Tl3BO3 (P63/m): calculated and measured properties

Volume
- lab: 20.09 Å³/atom (diffraction)
- calculated, HSEsol: 19.35 Å³/atom
- calculated, PBEsol: 19.47 Å³/atom
- calculated, optB86b-vdW: 19.99 Å³/atom
- calculated, r2SCAN+rVV10: 19.3 Å³/atom
- calculated, PBE: 21.48 Å³/atom
- calculated, LDA: 18.66 Å³/atom
- calculated, HSE06: 20.74 Å³/atom
- calculated, MACE-MPA-0+D3(BJ) (machine-learned potential): 20.72 Å³/atom
- calculated, r2SCAN: 20.07 Å³/atom

Lattice constant a
- lab: 9.275 Å (diffraction)
- calculated, r2SCAN: 9.319 Å

Lattice constant c
- lab: 3.775 Å (diffraction)
- calculated, r2SCAN: 3.732 Å